Computed values

DFT-r2SCAN gives yttrium scandate (space group Ibca) a K0 of 162 GPa.

DFT-r2SCAN predicts that SrMg (space group Pm-3m) has a K0 of 21 GPa.

DFT-r2SCAN predicts that perovskite-type ScRh3B has a K0 of 214 GPa.

DFT-r2SCAN gives Pb15Zr16ReO48 (space group Cm) a K0 of 110 GPa.

DFT-r2SCAN predicts that Lu2Ir3B6 (space group Cmmm) has a K0 of 241 GPa.

DFT-PBEsol predicts that Hf2Al3C4 (space group P6_3/mmc) has a K0 of 205 GPa.

DFT-r2SCAN gives K2Pd3S4 (space group Fddd) a K0 of 28 GPa.

DFT-r2SCAN gives Y3Ag4Zn4 (space group Immm) a K0 of 76 GPa.

r2SCAN+rVV10 predicts that O3-sodium chromite has a K0 of 141 GPa.

DFT-r2SCAN gives ScMg2Pt (space group Fm-3m) a K0 of 92 GPa.

r2SCAN+U gives Ga7VMo8O32 (space group Fmm2) a K0 of 219 GPa.

DFT-r2SCAN predicts that Bi8CoV7O32 (space group P1) has a K0 of 80 GPa.

In the lab, Bi2Ga4O9 (Pbam) shows a bulk modulus of 102 GPa (synchrotron powder XRD in diamond anvil cell). DFT-r2SCAN predicts that mullite-type Bi2Ga4O9 has a K0 of 104 GPa.

DFT-PBEsol gives Heusler Ni2NbGa (space group Fm-3m) a K0 of 206 GPa.

r2SCAN+rVV10 gives V2MoRu (space group Fm-3m) a K0 of 265 GPa.

DFT-r2SCAN gives Sc3InO6 (space group R3) a K0 of 186 GPa.

r2SCAN+U gives KFeMo2O8 (space group P-3m1) a K0 of 41 GPa.

DFT-r2SCAN predicts that ZrW15C16 (space group Fmm2) has a K0 of 383 GPa.

DFT-r2SCAN predicts that TcIr3 (space group P6_3/mmc) has a K0 of 373 GPa.

r2SCAN+rVV10 gives orthorhombic indium monosulfide a K0 of 34 GPa.

r2SCAN+U gives tetragonal Sr8Fe8O23 a K0 of 157 GPa.

DFT-r2SCAN gives Tb3Co2Ge4 (space group C2/m) a K0 of 98 GPa.

DFT-r2SCAN predicts that NaCl-type holmium antimonide has a K0 of 66 GPa.

DFT-r2SCAN gives ZrSb (space group Cmcm) a K0 of 96 GPa.

DFT-r2SCAN gives Ti6GaSi (space group P-6m2) a K0 of 134 GPa.

DFT-r2SCAN gives hafnium disilicide (space group Fddd) a K0 of 141 GPa.

DFT-r2SCAN gives ErIrSn (space group P-62m) a K0 of 134 GPa.

DFT-r2SCAN predicts that HoZrPt6 (space group P4/mmm) has a K0 of 215 GPa.

DFT-r2SCAN gives SmMnSi (space group P4/nmm) a K0 of 81 GPa.

DFT-r2SCAN predicts that platinum digermanide (space group Cmce) has a K0 of 135 GPa.

DFT-r2SCAN gives La2AuSi3 (space group Fmmm) a K0 of 97 GPa.

DFT-r2SCAN predicts that Ca2Cu12Zn5 (space group R-3m) has a K0 of 106 GPa.